Computed values

According to r²SCAN+D3(BJ), Ga2In6Te3Se5 [Pm, no. 6] (+1% (001) biaxial strain) has a unit-cell edge length a of 7.123 angstrom, a b-axis lattice constant of 4.101 angstrom, a c-axis lattice parameter of 17.05 angstrom, a mass density of 5.356 g/cm^3, a mean NN distance of 2.642 angstrom and a smallest first-neighbour distance of gallium of 2.512 angstrom.
According to PBE+D3(BJ), Mo2S3Se [P3m1] (-1% uniaxial strain along [0001]) has a unit-cell edge length a of 3.181 angstrom, a c-axis lattice parameter of 12.11 angstrom, a mass density of 5.745 g/cm^3, a mean NN distance of 2.420 angstrom, a smallest first-neighbour distance of molybdenum of 2.396 angstrom and a maximum first-shell bond length around molybdenum of 2.517 angstrom.
Experiment gives WB2 (P63/mmc) a = 2.981 Å (powder, 300 K, X-ray diffraction). Experiment gives WB2 (hexagonal) a density of 12.75 g/cm³. According to PBEsol, hP12-WB2 [P63/mmc] has a unit-cell edge length a of 3.000 angstrom, a c-axis lattice parameter of 13.94 angstrom, a mass density of 12.56 g/cm^3 and a mean NN distance of 1.932 angstrom.
At the PBE level, HgCd2S2Se [P3m1, no. 156] shows a unit-cell edge length a of 4.277 angstrom, a c-axis lattice parameter of 20.93 angstrom, a mass density of 5.694 g/cm^3, a mean NN distance of 2.606 angstrom, a smallest first-neighbour distance of selenium of 2.653 angstrom and a maximum first-shell bond length around selenium of 2.691 angstrom.
Experiment gives Ta2B (I4/mcm) a = 5.783 Å (tetragonal) and a density of 15.21 g/cm³ (tetragonal, theoretical density from lattice). At the PBEsol level, Ta2B [I4/mcm, no. 140] shows a unit-cell edge length a of 5.755 angstrom, a c-axis lattice parameter of 4.850 angstrom, a mass density of 15.41 g/cm^3 and a mean NN distance of 2.450 angstrom.
At the PBE+D3(BJ) level, BiSb3Te6 [Cm, no. 8] (-2% (001) biaxial strain) shows a unit-cell edge length a of 14.92 angstrom, a b-axis lattice constant of 4.169 angstrom, a c-axis lattice parameter of 9.966 angstrom, a mass density of 7.199 g/cm^3, a mean NN distance of 2.910 angstrom and a smallest first-neighbour distance of antimony of 2.871 angstrom.
At the PBEsol level, AlIn3Y2N6 [Pmm2, no. 25] (under an applied pressure of 4 GPa) shows a unit-cell edge length a of 3.256 angstrom, a b-axis lattice constant of 4.653 angstrom, a c-axis lattice parameter of 9.759 angstrom, a mass density of 7.112 g/cm^3 and a mean NN distance of 2.255 angstrom.
Experimentally, unstrained RuSrO3 (orthorhombic, Pnma) has a density of 6.484 g/cm³. According to PBE, RuSrO3 [Imma, no. 74] (+0.75% (001) biaxial strain) has a unit-cell edge length a of 5.609 angstrom, a b-axis lattice constant of 7.935 angstrom, a c-axis lattice parameter of 5.625 angstrom, a mass density of 6.279 g/cm^3, a mean NN distance of 2.103 angstrom and a smallest first-neighbour distance of ruthenium of 2.007 angstrom.
At the PBE+D3(BJ) level, VLiNBr [P-6m2, no. 187] shows a unit-cell edge length a of 3.017 angstrom, a c-axis lattice parameter of 12.58 angstrom, a mass density of 5.084 g/cm^3, a mean NN distance of 2.194 angstrom, a smallest first-neighbour distance of vanadium of 2.103 angstrom and a maximum first-shell bond length around vanadium of 2.520 angstrom.
According to PBE, Mo2AlW3N6 [Cm, no. 8] has a unit-cell edge length a of 12.31 angstrom, a b-axis lattice constant of 2.853 angstrom, a c-axis lattice parameter of 7.499 angstrom, a mass density of 11.81 g/cm^3, a mean NN distance of 2.100 angstrom and a β angle of the conventional unit cell of 114.2 deg.
At the PBE level, HfSi2O6 [C222, no. 21] (-1% [010] uniaxial strain) shows a unit-cell edge length a of 5.220 angstrom, a b-axis lattice constant of 9.802 angstrom, a c-axis lattice parameter of 6.053 angstrom, a mass density of 3.546 g/cm^3, a mean NN distance of 1.663 angstrom and a smallest first-neighbour distance of hafnium of 1.945 angstrom.
At the PBEsol level, ordered NiP0.5As0.5 [C2/m, no. 12] shows a unit-cell edge length a of 11.50 angstrom, a b-axis lattice constant of 3.494 angstrom, a c-axis lattice parameter of 6.062 angstrom, a mass density of 7.114 g/cm^3, a mean NN distance of 2.293 angstrom and a β angle of the conventional unit cell of 121.1 deg.
In the lab, CrNbP (Pnma) shows a = 6.228, b = 3.526, c = 7.378 Å (orthorhombic TiNiSi-type, single crystal, 300 K, Pnma setting, single-crystal x-ray diffraction, on the paper's own axes). According to PBE, CrNbP [Pnma, no. 62] has a unit-cell edge length a of 6.282 angstrom, a b-axis lattice constant of 3.541 angstrom and a c-axis lattice parameter of 7.394 angstrom.
When TiBaO3 (R3m) at ambient pressure is measured, a = 5.655, c = 6.955 Å (diffraction). When TiBaO3 (phase not stated) at ambient pressure is measured, the density is 6.02 g/cm³ (with 0.45 wt% Fe2O3). At the PBE level, rhombohedral TiBaO3 (under an applied pressure of 5 GPa) shows a unit-cell edge length a of 5.670 angstrom, a c-axis lattice parameter of 6.970 angstrom, a mass density of 5.987 g/cm^3, a mean NN distance of 2.067 angstrom, a smallest first-neighbour distance of barium of 2.779 angstrom and a maximum first-shell bond length around barium of 2.907 angstrom.
According to PBEsol, CaBe2Ge2-type Pt2SrAs2 has a unit-cell edge length a of 4.432 angstrom, a c-axis lattice parameter of 9.971 angstrom, a mass density of 10.64 g/cm^3 and a mean NN distance of 2.675 angstrom.
At the r2SCAN level, Al4PAs3 [Pmm2] (+1.5% biaxial strain in the (001) plane) shows a unit-cell edge length a of 4.037 angstrom, a b-axis lattice constant of 8.078 angstrom, a c-axis lattice parameter of 5.537 angstrom, a mass density of 3.344 g/cm^3, a mean NN distance of 2.429 angstrom and a smallest first-neighbour distance of aluminum of 2.393 angstrom.
According to PBEsol, TiZnCdSe4 [I-4, no. 82] (-1.5% (001) biaxial strain) has a unit-cell edge length a of 5.484 angstrom, a c-axis lattice parameter of 11.58 angstrom, a mass density of 5.165 g/cm^3, a mean NN distance of 2.436 angstrom, a smallest first-neighbour distance of selenium of 2.395 angstrom and a maximum first-shell bond length around selenium of 2.627 angstrom.
At the PBE+D3(BJ) level, Mo3ReS4Se4 [P3m1] (at 4 GPa) shows a unit-cell edge length a of 3.157 angstrom, a c-axis lattice parameter of 23.91 angstrom, a mass density of 7.387 g/cm^3 and a mean NN distance of 2.437 angstrom.
According to PBE+D3(BJ), ordered GaTe0.5Se0.5 [R3m, no. 160] (+2.25% [1-100] uniaxial strain) has a unit-cell edge length a of 4.001 angstrom, a c-axis lattice parameter of 24.13 angstrom, a mass density of 5.223 g/cm^3, a mean NN distance of 2.515 angstrom, a smallest first-neighbour distance of tellurium of 2.641 angstrom and a maximum first-shell bond length around tellurium of 2.651 angstrom.
At the PBE+D3(BJ) level, NbWS4 [P-6m2] (+0.5% biaxial strain in the (0001) plane) shows a unit-cell edge length a of 3.240 angstrom, a c-axis lattice parameter of 11.97 angstrom, a mass density of 6.178 g/cm^3, a mean NN distance of 2.438 angstrom, a smallest first-neighbour distance of niobium of 2.451 angstrom and a maximum first-shell bond length around niobium of 2.451 angstrom.
According to PBEsol, CaSc2Sn2 [P4mm] (at 2 GPa) has a unit-cell edge length a of 4.837 angstrom, a c-axis lattice parameter of 6.841 angstrom, a mass density of 3.812 g/cm^3, a mean NN distance of 2.840 angstrom, a smallest first-neighbour distance of tin of 2.761 angstrom and a maximum first-shell bond length around tin of 2.965 angstrom.
At the r2SCAN level, Zn2La [P6/mmm, no. 191] shows a unit-cell edge length a of 4.598 angstrom, a c-axis lattice parameter of 3.738 angstrom, a mass density of 6.542 g/cm^3 and a mean NN distance of 2.852 angstrom.
At the PBEsol level, ordered PbS0.5Se0.5 [R-3m, no. 166] (+3% (0001) biaxial strain) shows a unit-cell edge length a of 4.372 angstrom, a c-axis lattice parameter of 20.10 angstrom, a mass density of 7.870 g/cm^3, a mean NN distance of 3.010 angstrom, a smallest first-neighbour distance of selenium of 3.068 angstrom and a maximum first-shell bond length around selenium of 3.068 angstrom.
According to PBE, Pb2NbRuO6 [P4/mmm] (-0.75% biaxial strain in the (001) plane) has a unit-cell edge length a of 4.023 angstrom, a c-axis lattice parameter of 8.058 angstrom, a mass density of 8.971 g/cm^3, a mean NN distance of 2.141 angstrom, a smallest first-neighbour distance of ruthenium of 2.011 angstrom and a maximum first-shell bond length around ruthenium of 2.048 angstrom.